Simulation summary

monoclinic SrAgRbCl<sub>4</sub> (P2<sub>1</sub>/m); r2SCAN+rVV10; formation energy: -2.04 eV per atom
triclinic Na<sub>3</sub>B<sub>7</sub>O<sub>12</sub> (P-1); r2SCAN meta-GGA; formation energy: -2.55 eV per atom
tetragonal Ga<sub>2</sub>AuTi<sub>5</sub> (I4/mcm); r2SCAN meta-GGA; formation energy: -0.41 eV per atom
tetragonal Pd<sub>2</sub>MgY<sub>3</sub> (P4/mmm); r2SCAN meta-GGA; formation energy: -0.61 eV per atom
monoclinic KH<sub>2</sub>F<sub>3</sub> (C2/c); r2SCAN meta-GGA; formation energy: -2.19 eV per atom; vs expt.: KH2F3 (P212121): formation enthalpy -1256 kJ/mol (298.15 K, National Bureau of Standards evaluated thermochemical data)
monoclinic Np<sub>2</sub>NCl<sub>3</sub> (C2/m); r2SCAN meta-GGA; formation energy: -2.23 eV per atom
Co3Cr(PO4)4 (Pm); r2SCAN+U; formation energy: -2.04 eV per atom
monoclinic Zn<sub>3</sub>Ti<sub>4</sub>Zr<sub>2</sub>N<sub>3</sub> (C2/c); r2SCAN meta-GGA; formation energy: -1.20 eV per atom
monoclinic Pt<sub>2</sub>CoK<sub>2</sub>S<sub>4</sub> (C2/m); r2SCAN meta-GGA; formation energy: -0.82 eV per atom
triclinic V<sub>6</sub>O<sub>7</sub>F<sub>5</sub> (P1); r2SCAN+U; formation energy: -2.76 eV per atom
triclinic CsTe<sub>4</sub>Se<sub>2</sub> (P1); r2SCAN+rVV10; formation energy: -0.33 eV per atom
orthorhombic Pd<sub>3</sub>La<sub>4</sub>Si (Pmm2); r2SCAN meta-GGA; formation energy: -0.82 eV per atom
TlAg2AsSe4 (I222); r2SCAN+rVV10; formation energy: -0.17 eV per atom
trigonal CdMg<sub>2</sub>Rb<sub>3</sub>Cl<sub>9</sub> (P-3m1); r2SCAN+rVV10; formation energy: -2.14 eV per atom
tetragonal Hg<sub>2</sub>PbF<sub>8</sub> (I-42m); r2SCAN meta-GGA; formation energy: -1.81 eV per atom
orthorhombic Cu<sub>3</sub>Ir<sub>2</sub>La<sub>3</sub> (Cmcm); r2SCAN meta-GGA; formation energy: -0.44 eV per atom
hexagonal Rh<sub>6</sub>LaGeSi<sub>3</sub> (P-6m2); r2SCAN meta-GGA; formation energy: -0.93 eV per atom
monoclinic Fe<sub>2</sub>Y<sub>3</sub>Ge<sub>4</sub> (C2/m); r2SCAN meta-GGA; formation energy: -0.66 eV per atom
monoclinic AuAgRb<sub>4</sub>Sb<sub>2</sub> (C2/m); r2SCAN+rVV10; formation energy: -0.52 eV per atom
orthorhombic Ir<sub>5</sub>Ba<sub>2</sub>B<sub>4</sub> (Fmmm); r2SCAN meta-GGA; formation energy: -0.54 eV per atom
monoclinic Ag<sub>5</sub>TeSe<sub>6</sub> (C2/m); r2SCAN meta-GGA; formation energy: -0.08 eV per atom
K4Tl3ScO8 (R-3m); r2SCAN meta-GGA; formation energy: -1.61 eV per atom
KBiMgI6 (P312); r2SCAN+rVV10; formation energy: -0.99 eV per atom
SrLa2HfO6 (R3); r2SCAN meta-GGA; formation energy: -3.59 eV per atom
monoclinic W<sub>2</sub>ScTlO<sub>8</sub> (C2/c); r2SCAN meta-GGA; formation energy: -2.52 eV per atom
trigonal Cu<sub>8</sub>Mg<sub>3</sub>Sc (P3m1); r2SCAN meta-GGA; formation energy: -0.17 eV per atom
TlAuH2F8 (P-1); r2SCAN+rVV10; formation energy: -1.58 eV per atom
beta-sodium diuranate; r2SCAN meta-GGA; formation energy: -3.02 eV per atom; vs expt.: Na2U2O7 (phase not stated): formation enthalpy -3196.1 kJ/mol, or -3.0114 eV/atom (298.15 K, solution calorimetry)
ZnIn2Te3S (P1); r2SCAN+rVV10; formation energy: -0.54 eV per atom
HfMnZn4 (F-43m); r2SCAN meta-GGA; formation energy: -0.15 eV per atom
tetragonal BiGa<sub>2</sub>Mg<sub>4</sub> (I-4m2); r2SCAN meta-GGA; formation energy: -0.11 eV per atom
orthorhombic HgLiNaBr<sub>4</sub> (Imma); r2SCAN+rVV10; formation energy: -1.21 eV per atom